Within SevenNet-0+D3(BJ) (machine-learned potential), cubic calcium fluoride is found to have an average volume per atom of 13.7 Å³ per atom. In experiments on it, the volume is 13.50 Å³/atom (100 K, diffraction).

Within HSE, a (001) slab of As$_2$Mg (about 8 Å thick, with Sb for the outermost As) is found to have an E$_{vac}$ − E$_{VBM}$ of 4.77 eV.

AsCuSSi(11-20) (No. 160) (7.5 Å film) was studied in GGA-PBEsol, where its electron affinity (EA) equals 4.78 eV.

A neutral Cs vacancy ($\mathrm{V_{Cs}}$) (site 1 of 2) in Cs$_3$F$_6$Rh (No. 148) (30-atom cell) was studied in GGA-PBEsol, where its total magnetic moment per cell equals 1 μB and its highest spin moment of any atom equals 0.254 μB.

Within r²SCAN, a neutral B vacancy ($\mathrm{V_{B}}$) in B$_6$MoZr$_2$ (No. 191) (27-atom cell, from the pure elements) is found to have a formation enthalpy of 1.75 eV.

Within OFR2, a Hf-for-Mo substitution ($\mathrm{Hf_{Mo}}$) in C$_4$MoNb$_2$Ti (No. 119) (1 in 4) is found to have an average DOS within approximately ±0.4 eV of the Fermi level of 0.385 states/eV per atom.

Within r²SCAN, Pd$_3$Sn$_4$ (No. 166) is found to have an average DOS within approximately ±0.2 eV of the Fermi level of 0.338 states/eV per atom.

A Ti-for-Hf substitution ($\mathrm{Ti_{Hf}}$) (next to 2 S and 4 Se) in a sheet of Hf$_2$S$_7$Se$_3$Zr$_3$ (1 in 4) was studied in GGA-PBEsol (remark: doubtful: it relaxed to a cell whose proportions differ from the given one's by over 8%), where its substitution energy equals 0.77 eV.

SnZr$_2$(100) (No. 129) (6.1 Å film) was studied in r²SCAN, where its E$_{vac}$ − E$_F$ equals 3.51 eV.

A (110) slab of ordered LiBr0.5I0.5 (I-42d) (4.3 Å thick film) was studied in HSEsol, where its electron affinity (EA) equals 1.82 eV.

Within SevenNet-0+D3(BJ) (machine-learned potential), Al$_3$InN$_8$Si$_2$Zn$_2$ (No. 5) is found to have an isotropic shear modulus μ (Hill approximation) of 93.76 GPa, a polycrystalline Young's modulus (Hill) of 242.5 GPa, a highest Gamma-point phonon wavenumber of the calculated cell of 854.0 1/cm, an enthalpy of mixing ΔH$_{mix}$ from the I-42m end members ZnAl$_2$SiN$_4$ and ZnIn$_2$SiN$_4$ of 18.58 meV/atom, an isotropic Poisson ratio (VRH) of 0.293 and a polycrystalline longitudinal sound velocity of 8.288 km/s.

Within sX-LDA, a sheet of InPbClI2 is found to have a calculated maximum bandgap in the neighbourhood of the Fermi energy of 2.417 eV and a calculated highest occupied to lowest unoccupied eigenvalue gap of 2.417 eV.

AlGaN$_2$(11-20) (No. 156) (4.7 Å film) was studied in WC, where its E$_{vac}$ − E$_{VBM}$ equals 5.41 eV.

Au$_2$Se$_4$SiSr(010) (No. 23) (19.3 Å film) was studied in r²SCAN, where its calculated E$_g$^dir equals 1.483 eV.

Within r²SCAN+rVV10, a Se-for-At substitution ($\mathrm{Se_{At}}$) (site 2 of 3) in At$_5$K$_4$Na (No. 166) (1 in 15) is found to have a total magnetic moment per cell of 1 μB and a highest spin moment of any atom of 0.823 μB.

Y2FeGa6 (Fm-3m) was studied in r²SCAN, where its net magnetic moment μ equals 0.24 μB per atom.